β-cristobalite SiO2 (I-42d), [110] axis strained uniaxially by +2%
functional: sX-LDA
theoretical min. direct gap: 7.307 eV
measured: unstrained SiO2 (P42/mnm): optical gap 8.75 eV (single crystal, 290 K, optical absorption threshold)

ordered In0.2Al0.8Sb (I-4m2)
functional: EV93
theoretical bandgap: 1.4 eV

full-Heusler Co2FeAl, -3.6% [001] uniaxial strain, lateral dimensions fixed
functional: PBEsol+DMFT
largest local d moment surviving at long times in the paramagnet: 2.487 μ_B
largest instantaneous d-shell moment m_inst: 2.718 μ_B

CuIn2 (Fm-3m)
functional: HSE12s
theoretical bandgap: 0.0 eV

ZrRuIrSi2 (I-4m2)
functional: HISS
density of states within about 0.2 eV of the Fermi energy: 0.310 states/eV per atom

ordered In0.6Al0.4As (R3m), [0001] axis strained uniaxially by +1.5%
functional: GW (G₀W₀@r2SCAN)
theoretical min. direct gap: 0.959 eV

NaHfZrN3 (C2/m)
functional: r2SCAN
formation energy from the elements: -1.6 eV atom⁻¹

HgO (P3221), +4.5% biaxial strain in the (11-20) plane, other dimensions held
functional: HSE06+D3(BJ)
theoretical bandgap: 2.9 eV
measured: unstrained HgO (Pnma): band gap 2.2 eV (at an unstated temperature)

ordered Mg0.4Zn0.6S (R3m)
functional: M08-SO
theoretical bandgap: 5.4 eV

CaZnSbH (P3m1)
functional: PBEsol
relative permittivity εr (electronic contribution, averaged over directions): 12.59
direction-averaged n(0): 3.548

AgLa2Zn3Al4 (P-4m2)
functional: PBEsol
remark: without LO-TO splitting
highest phonon wavenumber at q = 0 (without LO–TO splitting): 305 1/cm

InGa2AsBi2 (I-4m2)
functional: PET-MAD-S 1.6 (machine-learned potential)
stiffness matrix element C44: 31.38 GPa
Voigt-Reuss-Hill Poisson ratio ν_VRH: 0.274
aggregate compressional wave velocity VP: 3.339 km s⁻¹
transverse acoustic velocity vT in polycrystalline form: 1.865 km s⁻¹
Debye temperature ΘD from the average sound velocity: 197.2 K

ordered GeSe0.5Te0.5 (R3m), +3% isotropic strain within the (0001) plane
functional: HSE06
theoretical min. direct gap: 1.376 eV

wurtsalt ZnZrN2, -1.5% isotropic strain within the (0001) plane
functional: PBEsol on HSE06 bands+SOC
orientation-averaged electron mobility at 300 K: 17.51 cm²/Vs
electron mobility (strain-plane average, 300 K): 22.37 cm²/Vs
μn (300 K, normal to strain plane): 7.786 cm²/Vs
orientation-averaged mobility of holes at 300 K: 119.2 cm²/Vs
in-plane averaged hole mobility μh (strained plane, T = 300 K): 148.6 cm²/Vs
out-of-plane hole mobility at 300 K (normal to the strain plane): 60.19 cm²/Vs

Mg6SSe2Te3 (Pm), -2.4% isotropic strain within the (100) plane
functional: PBE0
theoretical bandgap: 3.4 eV

Ti2VC2Si (P-6m2)
functional: r2SCAN+D3(BJ)-ATM
density of states within about 0.4 eV of the Fermi energy: 0.395 states/eV per atom